{"formula": "TaMn2B4", "sg": "Immm, orthorhombic", "case": "double counting: fixed, kelvin: 600", "xc": "r2SCAN+DMFT at 600 K with a fixed double counting, paramagnetic", "paramagnet's gap by DMFT [eV]": 0.0, "largest instantaneous local moment along one axis by DMFT [μB]": 2.35}
{"formula": "MnFeAl", "sg": "P4/nmm, tetragonal", "case": "double counting: fixed, kelvin: 600", "xc": "r2SCAN+DMFT at 600 K with a fixed double counting, paramagnetic", "paramagnet's gap by DMFT [eV]": 0.0, "paramagnet's largest lasting local moment along one axis by DMFT [μB]": 1.64, "largest instantaneous local moment along one axis by DMFT [μB]": 2.61}
{"formula": "Mn3Fe2Ge3", "sg": "P63/mcm", "case": "double counting: fixed, kelvin: 600", "xc": "r2SCAN+DMFT at 600 K with a fixed double counting, paramagnetic", "paramagnet's gap by DMFT [eV]": 0.0, "paramagnet's largest lasting local moment along one axis by DMFT [μB]": 2.95, "largest instantaneous local moment along one axis by DMFT [μB]": 3.26}
{"formula": "W3Mn3B4", "sg": "Amm2, orthorhombic", "case": "double counting: fixed, kelvin: 600", "xc": "r2SCAN+DMFT at 600 K with a fixed double counting, paramagnetic", "paramagnet's gap by DMFT [eV]": 0.0, "largest instantaneous local moment along one axis by DMFT [μB]": 2.38}
{"formula": "Ni7Pt3", "sg": "Pmm2, orthorhombic", "case": "double counting: fixed, kelvin: 600", "xc": "r2SCAN+DMFT at 600 K with a fixed double counting, paramagnetic", "paramagnet's gap by DMFT [eV]": 0.0, "paramagnet's largest lasting local moment along one axis by DMFT [μB]": 0.31}
{"formula": "LuVO3", "sg": "Pnma", "case": "double counting: following, kelvin: 600", "xc": "r2SCAN+DMFT at 600 K, paramagnetic", "paramagnet's gap by DMFT [eV]": 1.3, "paramagnet's largest lasting local moment along one axis by DMFT [μB]": 1.92, "largest instantaneous local moment along one axis by DMFT [μB]": 2.12}
{"formula": "Co (cobalt)", "sg": "Fm-3m, cubic", "case": "double counting: fixed, kelvin: 600", "xc": "r2SCAN+DMFT at 600 K with a fixed double counting, paramagnetic", "paramagnet's gap by DMFT [eV]": 0.0, "measured": "Co (A1, Fm-3m): band gap 0 eV (metallic, no gap)"}
{"formula": "Fe5B3", "sg": "I4/mcm, tetragonal", "case": "u: 6.6, double counting: fixed, kelvin: 300", "xc": "r2SCAN+DMFT at 300 K with U = 6.6 eV and a fixed double counting, paramagnetic", "paramagnet's gap by DMFT [eV]": 0.0}
{"formula": "Ni2MnAl", "sg": "Fm-3m", "case": "double counting: fixed, kelvin: 600", "xc": "r2SCAN+DMFT at 600 K with a fixed double counting, paramagnetic", "paramagnet's gap by DMFT [eV]": 0.0, "paramagnet's largest lasting local moment along one axis by DMFT [μB]": 3.30, "largest instantaneous local moment along one axis by DMFT [μB]": 3.53}
{"formula": "MnPtSb", "sg": "F-43m, cubic", "case": "double counting: fixed, kelvin: 600", "xc": "r2SCAN+DMFT at 600 K with a fixed double counting, paramagnetic", "paramagnet's gap by DMFT [eV]": 0.0, "paramagnet's largest lasting local moment along one axis by DMFT [μB]": 3.98, "largest instantaneous local moment along one axis by DMFT [μB]": 4.08}
{"formula": "Ti2VO4", "sg": "C2/m, monoclinic", "case": "double counting: following, kelvin: 600", "xc": "r2SCAN+DMFT at 600 K, paramagnetic", "paramagnet's gap by DMFT [eV]": 0.0, "paramagnet's largest lasting local moment along one axis by DMFT [μB]": 2.76, "largest instantaneous local moment along one axis by DMFT [μB]": 2.90}
{"formula": "K2NiF4-type Sr2VO4", "case": "double counting: following, kelvin: 600", "xc": "r2SCAN+DMFT at 600 K, paramagnetic", "paramagnet's gap by DMFT [eV]": 0.0, "measured": "Sr2VO4 (I4/mmm): band gap 0.2 eV (film, optical conductivity)"}